Simulation summary

Within GGA-PBEsol, hexagonal Sr$_{5}$Bi$_{3}$ (P6$_{3}$/mcm, #193) (uniaxial strain ε = +1.5% along [1$\bar{1}$00]) is found to have a cell length a of 9.743 angstrom, a unit cell dimension c of 7.378 angstrom, a ρ$_{calc}$ of 5.885 g/cm3, a mean distance to the closest neighbouring atom of 3.361 angstrom, a smallest first-neighbour distance of bismuth of 3.309 angstrom and a maximum first-shell Bi–neighbour separation r$_{max}$ of 4.264 angstrom. Experimentally, unstrained Sr5Bi3 (Mn5Si3 type, P63/mcm) has a = 9.63, c = 7.63 Å (X-ray diffraction) and a density of 5.77 g/cm³ (X-ray diffraction).
tetragonal TiCo$_{2}$Al (P4/mmm, #123) was studied in GGA-PBEsol, where its cell length a equals 2.931 angstrom, its unit cell dimension c equals 5.609 angstrom, its ρ$_{calc}$ equals 6.641 g/cm3, its mean distance to the closest neighbouring atom equals 2.500 angstrom, its smallest first-neighbour distance of titanium equals 2.498 angstrom and its maximum first-shell Ti–neighbour separation r$_{max}$ equals 2.931 angstrom.
InGaSTe (Pmn21) (-3% uniaxial strain along [100]) was studied in GGA-PBEsol, where its cell length a equals 3.954 angstrom, its b equals 10.63 angstrom, its unit cell dimension c equals 4.742 angstrom, its ρ$_{calc}$ equals 5.736 g/cm3, its mean distance to the closest neighbouring atom equals 2.591 angstrom and its smallest first-neighbour distance of tellurium equals 2.666 angstrom.
orthorhombic Sr$_{2}$ZrTiO$_{6}$ (Pmm2, #25) was studied in GGA-PBE, where its cell length a equals 4.060 angstrom, its b equals 8.034 angstrom, its unit cell dimension c equals 4.179 angstrom, its ρ$_{calc}$ equals 4.998 g/cm3 and its mean distance to the closest neighbouring atom equals 2.094 angstrom.
orthorhombic Ta$_{2}$O$_{5}$ (Pmm2, #25) (uniaxial strain ε = +0.5% along [001]) was studied in r²SCAN, where its cell length a equals 3.836 angstrom, its b equals 7.314 angstrom, its unit cell dimension c equals 6.229 angstrom, its ρ$_{calc}$ equals 8.397 g/cm3, its mean distance to the closest neighbouring atom equals 1.936 angstrom and its smallest first-neighbour distance of tantalum equals 1.921 angstrom. As measured, unstrained Ta2O5 (β, orthorhombic) has a density of 8.18 g/cm³.
Within GGA-PBEsol, hexagonal IrCuAl$_{2}$ (P6$_{3}$mc, #186) (uniaxial strain ε = -1.2% along [1$\bar{1}$00]) is found to have a cell length a of 4.118 angstrom, a unit cell dimension c of 7.766 angstrom, a ρ$_{calc}$ of 8.951 g/cm3, a mean distance to the closest neighbouring atom of 2.483 angstrom, a smallest first-neighbour distance of copper of 2.527 angstrom and a maximum first-shell Cu–neighbour separation r$_{max}$ of 2.743 angstrom.
Within GGA-PBE, trigonal BaCd$_{2}$P$_{2}$ (P$\bar{3}$m1, #164) (under biaxial strain of +0.5% in the (11$\bar{2}$0) plane) is found to have a cell length a of 4.465 angstrom, a unit cell dimension c of 7.639 angstrom, a ρ$_{calc}$ of 5.361 g/cm3, a mean distance to the closest neighbouring atom of 2.805 angstrom, a smallest first-neighbour distance of barium of 3.272 angstrom and a maximum first-shell Ba–neighbour separation r$_{max}$ of 3.283 angstrom. As measured, unstrained BaCd2P2 (P-3m1) has a = 4.402 Å (powder, Guinier X-ray diffraction).
Within GGA-PBEsol, fluorite PrO$_{2}$ (under 4 GPa pressure) is found to have a cell length a of 5.320 angstrom, a ρ$_{calc}$ of 7.627 g/cm3, a mean distance to the closest neighbouring atom of 2.304 angstrom, a smallest first-neighbour distance of praseodymium of 2.304 angstrom, a maximum first-shell Pr–neighbour separation r$_{max}$ of 2.304 angstrom and a volume change of -2.032 %. In the lab, PrO2 (fluorite, Fm-3m) at ambient pressure shows a = 5.393 Å (powder, diffraction).
Within r²SCAN, orthorhombic CoNi$_{2}$Si$_{6}$ (Immm, #71) is found to have a cell length a of 3.775 angstrom, a b of 5.346 angstrom, a unit cell dimension c of 11.31 angstrom, a ρ$_{calc}$ of 5.017 g/cm3, a mean distance to the closest neighbouring atom of 2.300 angstrom and a smallest first-neighbour distance of nickel of 2.316 angstrom.
Within GGA-PBEsol, w-BN (P6$_{3}$mc, #186) (uniaxial strain ε = +1% along [11$\bar{2}$0]) is found to have a cell length a of 2.546 angstrom, a unit cell dimension c of 4.203 angstrom, a ρ$_{calc}$ of 3.473 g/cm3, a mean distance to the closest neighbouring atom of 1.560 angstrom, a smallest first-neighbour distance of boron of 1.560 angstrom and a maximum first-shell B–neighbour separation r$_{max}$ of 1.574 angstrom. In the lab, unstrained BN (wurtzite (B4), P63mc) shows a = 2.55, c = 4.215 Å (X-ray powder diffraction). In the lab, unstrained BN (wurtzite, P63mc) shows a density of 3.49 g/cm³ (296 K).
Within GGA-PBEsol, Sn5Ge7Si4 (P3m1) is found to have a cell length a of 4.143 angstrom, a unit cell dimension c of 27.43 angstrom, a ρ$_{calc}$ of 4.947 g/cm3 and a mean distance to the closest neighbouring atom of 2.496 angstrom.
Within rev-vdW-DF2, alpha-SnSe (Pnma) is found to have a cell length a of 11.72 angstrom, a b of 4.209 angstrom, a ρ$_{calc}$ of 6.000 g/cm3, a mean distance to the closest neighbouring atom of 2.777 angstrom and a smallest separation between any tin atom and another atom of 2.777 angstrom. Experiment gives SnSe (Pnma) a = 11.497, b = 4.151, c = 4.452 Å (powder XRD, on the paper's own axes) and a density of 6.18 g/cm³ (theoretical (fully dense) density).
Within r²SCAN, tetragonal LaPd$_{2}$Sb$_{2}$ (P4/nmm, #129) is found to have a cell length a of 4.696 angstrom, a unit cell dimension c of 10.42 angstrom, a ρ$_{calc}$ of 8.606 g/cm3, a mean distance to the closest neighbouring atom of 2.804 angstrom, a smallest first-neighbour distance of antimony of 2.605 angstrom and a maximum first-shell Sb–neighbour separation r$_{max}$ of 2.694 angstrom. Experiment gives it a = 4.568, c = 10.266 Å (CaBe2Ge2 type, polycrystal, x-ray diffraction).
Within GGA-PBEsol, tetragonal PbTiO3 (P4mm) (+1% biaxial strain in the (110) plane) is found to have a cell length a of 3.884 angstrom, a unit cell dimension c of 4.233 angstrom, a ρ$_{calc}$ of 7.881 g/cm3, a mean distance to the closest neighbouring atom of 1.998 angstrom, a smallest first-neighbour distance of lead of 2.503 angstrom and a maximum first-shell Pb–neighbour separation r$_{max}$ of 2.817 angstrom. As measured, unstrained PbTiO3 (tetragonal, P4mm) has a = 3.905, c = 4.152 Å (298 K) and a density of 7.999 g/cm³ (single crystal).
trigonal ZnS (P3m1, #156) (under biaxial strain of -2.4% in the (0001) plane) was studied in GGA-PBE, where its cell length a equals 3.758 angstrom, its unit cell dimension c equals 51.06 angstrom, its ρ$_{calc}$ equals 4.146 g/cm3, its mean distance to the closest neighbouring atom equals 2.328 angstrom, its smallest first-neighbour distance of sulfur equals 2.327 angstrom and its maximum first-shell S–neighbour separation r$_{max}$ equals 2.352 angstrom. Measurements on unstrained ZnS (α, P63mc) find a density of 3.98 g/cm³ (300 K).
hexagonal GeSiO$_{4}$ (P6$_{3}$, #173) (under biaxial strain of -2% in the (0001) plane) was studied in GGA-PBE, where its cell length a equals 5.034 angstrom, its unit cell dimension c equals 8.999 angstrom, its ρ$_{calc}$ equals 2.770 g/cm3, its mean distance to the closest neighbouring atom equals 1.644 angstrom, its smallest first-neighbour distance of oxygen equals 1.614 angstrom and its maximum first-shell O–neighbour separation r$_{max}$ equals 1.749 angstrom.
Within GGA-PBE, orthorhombic SrPbTi$_{2}$O$_{6}$ (Pmm2, #25) (under 12 GPa pressure) is found to have a cell length a of 3.871 angstrom, a b of 7.749 angstrom, a unit cell dimension c of 3.894 angstrom, a ρ$_{calc}$ of 6.918 g/cm3, a mean distance to the closest neighbouring atom of 2.049 angstrom and a smallest first-neighbour distance of titanium of 1.865 angstrom.
orthorhombic CoWP (Pnma, #62) (uniaxial strain ε = +3% along [010]) was studied in GGA-PBEsol, where its cell length a equals 5.662 angstrom, its b equals 3.822 angstrom, its unit cell dimension c equals 6.654 angstrom, its ρ$_{calc}$ equals 12.62 g/cm3, its mean distance to the closest neighbouring atom equals 2.220 angstrom and its smallest first-neighbour distance of cobalt equals 2.152 angstrom.
tetragonal Mg$_{2}$HgSeTe$_{2}$ (I$\bar{4}$m2, #119) (under biaxial strain of +3.6% in the (001) plane) was studied in GGA-PBEsol, where its cell length a equals 4.667 angstrom, its unit cell dimension c equals 17.29 angstrom, its ρ$_{calc}$ equals 5.144 g/cm3, its mean distance to the closest neighbouring atom equals 2.713 angstrom, its smallest first-neighbour distance of mercury equals 2.828 angstrom and its maximum first-shell Hg–neighbour separation r$_{max}$ equals 2.828 angstrom.
MoReS2Se2 (P3m1) was studied in PBE+D3(BJ), where its cell length a equals 3.180 angstrom, its unit cell dimension c equals 12.37 angstrom, its ρ$_{calc}$ equals 7.728 g/cm3, its mean distance to the closest neighbouring atom equals 2.437 angstrom, its smallest first-neighbour distance of molybdenum equals 2.399 angstrom and its maximum first-shell Mo–neighbour separation r$_{max}$ equals 2.520 angstrom.
Cd3HgTe4 (Pm) (+3% uniaxial strain along [010]) was studied in GGA-PBE, where its cell length a equals 7.610 angstrom, its b equals 4.814 angstrom, its unit cell dimension c equals 7.960 angstrom, its ρ$_{calc}$ equals 5.969 g/cm3, its mean distance to the closest neighbouring atom equals 2.857 angstrom and its smallest first-neighbour distance of cadmium equals 2.851 angstrom.
Ge2HfN4 (Cc) (+1% biaxial strain in the (100) plane) was studied in GGA-PBEsol, where its cell length a equals 6.406 angstrom, its b equals 10.01 angstrom, its unit cell dimension c equals 5.907 angstrom, its ρ$_{calc}$ equals 7.600 g/cm3, its mean distance to the closest neighbouring atom equals 1.863 angstrom and its smallest first-neighbour distance of nitrogen equals 1.791 angstrom.
Within GGA-PBE, tetragonal Fe$_{3}$Ni$_{2}$ (P4/mmm, #123) (under biaxial strain of +1.2% in the (001) plane) is found to have a cell length a of 2.526 angstrom, a unit cell dimension c of 18.06 angstrom, a ρ$_{calc}$ of 8.208 g/cm3, a mean distance to the closest neighbouring atom of 2.519 angstrom, a smallest first-neighbour distance of nickel of 2.514 angstrom and a maximum first-shell Ni–neighbour separation r$_{max}$ of 2.526 angstrom.
gamma-InSe (R3m) was studied in PBE+D3(BJ), where its cell length a equals 4.037 angstrom, its unit cell dimension c equals 24.91 angstrom, its ρ$_{calc}$ equals 5.492 g/cm3, its mean distance to the closest neighbouring atom equals 2.661 angstrom, its smallest first-neighbour distance of indium equals 2.660 angstrom and its maximum first-shell In–neighbour separation r$_{max}$ equals 2.793 angstrom. In experiments on it, a = 4.015 Å (rhombohedral) and the density is 5.59 g/cm³ (rhombohedral).
Within GGA-PBE, rhombohedral CaTi$_{4}$S$_{8}$ (R$\bar{3}$m, #166) is found to have a cell length a of 6.858 angstrom, a unit cell dimension c of 20.40 angstrom, a ρ$_{calc}$ of 2.925 g/cm3, a mean distance to the closest neighbouring atom of 2.462 angstrom, a smallest first-neighbour distance of calcium of 2.795 angstrom and a maximum first-shell Ca–neighbour separation r$_{max}$ of 2.795 angstrom.
Sc2AlN3 (I4/mmm) (+1.2% biaxial strain in the (110) plane) was studied in GGA-PBE, where its cell length a equals 3.133 angstrom, its unit cell dimension c equals 13.22 angstrom, its ρ$_{calc}$ equals 4.066 g/cm3, its mean distance to the closest neighbouring atom equals 2.124 angstrom, its smallest first-neighbour distance of aluminum equals 2.106 angstrom and its maximum first-shell Al–neighbour separation r$_{max}$ equals 2.237 angstrom.
Within GGA-PBE, sinoite (Si$_{2}$N$_{2}$O) (uniaxial strain ε = +1% along [100]) is found to have a cell length a of 9.055 angstrom, a b of 5.530 angstrom, a unit cell dimension c of 4.889 angstrom, a ρ$_{calc}$ of 2.718 g/cm3, a mean distance to the closest neighbouring atom of 1.680 angstrom and a smallest first-neighbour distance of silicon of 1.644 angstrom. Experimentally, Si2N2O (Cmc21) has a = 8.871, b = 5.491, c = 4.85 Å (diffraction, on the paper's own axes). Experimentally, unstrained Si2N2O (sinoite, Cmc21) has a density of 2.84 g/cm³.
A sheet of Mo3Nb2VS12 was studied in GGA-PBE, where its cell length a equals 6.508 angstrom, its b equals 8.607 angstrom, its mean distance to the closest neighbouring atom equals 2.403 angstrom, its vertical height h between the lowest and highest atoms equals 3.136 angstrom, its smallest first-neighbour distance of vanadium equals 2.360 angstrom and its maximum first-shell V–neighbour separation r$_{max}$ equals 2.394 angstrom.
Within GGA-PBEsol, Sn2GeSiO8 (Pm) (+0.75% biaxial strain in the (001) plane) is found to have a cell length a of 4.537 angstrom, a b of 3.038 angstrom, a unit cell dimension c of 9.089 angstrom, a ρ$_{calc}$ of 6.179 g/cm3, a mean distance to the closest neighbouring atom of 1.903 angstrom and a smallest first-neighbour distance of oxygen of 1.756 angstrom.
Within r²SCAN, a two-dimensional crystal of SnSb$_{2}$Se$_{2}$Te$_{2}$ is found to have a cell length a of 4.187 angstrom, a mean distance to the closest neighbouring atom of 2.929 angstrom, a vertical height h between the lowest and highest atoms of 11.15 angstrom, a smallest first-neighbour distance of antimony of 2.975 angstrom and a maximum first-shell Sb–neighbour separation r$_{max}$ of 3.020 angstrom.
orthorhombic VNiAs (Pnma, #62) was studied in GGA-PBE, where its cell length a equals 6.115 angstrom, its b equals 3.600 angstrom and its unit cell dimension c equals 7.131 angstrom.
TlBiS2 (R-3m) (-2.4% uniaxial strain along [11-20]) was studied in GGA-PBEsol, where its cell length a equals 4.079 angstrom, its unit cell dimension c equals 21.92 angstrom, its ρ$_{calc}$ equals 7.649 g/cm3, its mean distance to the closest neighbouring atom equals 2.894 angstrom, its smallest first-neighbour distance of bismuth equals 2.818 angstrom and its maximum first-shell Bi–neighbour separation r$_{max}$ equals 2.832 angstrom. As measured, unstrained TlBiS2 (R-3m) has a = 4.104, c = 21.872 Å (295 K, diffraction).